{"formula": "Al2PAs", "sg": "R3m", "xc": "PBEsol", "remark": "without LO-TO splitting", "highest optical phonon frequency at Γ [cm^-1]": 416}
{"formula": "Co", "sg": "Fm-3m", "lab value": "bulk modulus = 182 GPa (300 K)", "xc": "PBEsol", "bulk modulus K [GPa]": 242}
{"formula": "Ti2ZrPb3O9", "sg": "P4mm", "xc": "LDA", "reciprocal of the direction-averaged inverse hole effective mass [mₑ]": 0.603}
{"formula": "beta-sodium disulfide", "case": "-1.5% biaxial strain in the (11-20) plane", "xc": "PBEsol", "remark": "doubtful", "static dielectric constant κ": 7.7}